With MS2, we obtain for PtNi3Si4 (Pm) (at 7.5 GPa) a density of states within about 0.2 eV of the Fermi level of 0.249 states/eV per atom.
Calculations on MnP-type PtSi (-1.2% biaxial strain in the (001) plane) with DFT (PBE) yield a lattice constant a of 5.595 Å, a lattice constant b of 3.590 Å, a lattice constant c of 6.066 Å, a density of 12.16 g/cm³, a mean distance to the nearest neighbour of 2.438 Å and a shortest distance from Si to its first shell of neighbours of 2.438 Å. Experimentally, PtSi (Pnma) has a = 5.595, b = 3.603, c = 5.932 Å (diffraction, on the paper's own axes). Experimentally, unstrained PtSi (orthorhombic, Pnma) has a density of 12.47 g/cm³.
Calculations on polar orthorhombic HfO2 (Pca2_1, no. 29) (-1% uniaxial strain along [100]) with PET-OMAD-S (machine-learned potential) yield an energy relative to the unstrained cell of 1.137 meV/atom and a uniaxial stress, positive in tension of -3.395 GPa.
With PET-OMat-S (machine-learned potential), we obtain for tetragonal Cr2N2NbW (P4/nmm, no. 129) (P4/nmm order with 50% unlike pairs) a formation energy of -0.4 eV/atom.
With revPBE, we obtain for tetragonal NiSi2Ti (P4/mmm, no. 123) a volume of 13 Å³/atom.
With PET-OMat-S (machine-learned potential), we obtain for WMo6C7 (Cm) (remark: without LO-TO splitting) a highest zone-center phonon frequency of 651 cm-1.
Calculations on hexagonal MoN (P6_3/mmc, no. 194) (at 12 GPa) with DFT (PBE) yield a calculated band gap of 0.0 eV. Experiment gives MoN (hexagonal, ordered, P63mc) at ambient pressure a band gap of 0 eV (a metal, no gap).
Calculations on hexagonal FeS6Ta3 (P6_322, no. 182) with hybrid DFT (HSE06) yield a calculated band gap of 0.0 eV. When it is measured, the band gap is 0 eV (metallic, no gap).
With DFT (PBEsol), we obtain for tetragonal Ga2InP3 (I-4m2, no. 119) (+2.25% shear strain between [100] and [001]) a mean electron effective mass of 0.10 m_e.
With MACE-MPA-0 (machine-learned potential), we obtain for NiPb3P4 (I-42m) a formation energy of 0.1 eV/atom.
With DFT (PBEsol), we obtain for orthorhombic CNTaZr (Pmm2, no. 25) (at 4 GPa) a density of states within about 0.2 eV of the Fermi level of 0.776 states/eV per atom and a mean Fermi velocity of 3.043 10⁵ m/s.
With PET-OMat-S (machine-learned potential), we obtain for monoclinic Ge2HfN4 (Cc, no. 9) a volume of 12 Å³/atom.
Calculations on trigonal CdSeTeZn (P3m1, no. 156) (+1.6% uniaxial strain along [11-20]) with DFT (PBEsol) yield a calculated band gap of 0.6 eV.
With HSE06@PBE, we obtain for hexagonal AlGaIn2O6 (P-6m2, no. 187) (+4.5% shear strain between [0001] and [11-20]) a calculated band gap of 3.1 eV.
With DFT (r2SCAN), we obtain for hexagonal ordered Na0.5Li0.5S (P6_3/mmc, no. 194) (remark: doubtful) a hole mass (harmonic mean over directions) of 0.965 m_e.
With DFT (r2SCAN), we obtain for hexagonal AcN (P6_3mc, no. 186) (-0.75% biaxial strain in the (0001) plane) (remark: without LO-TO splitting) a highest zone-center phonon frequency of 401 cm-1.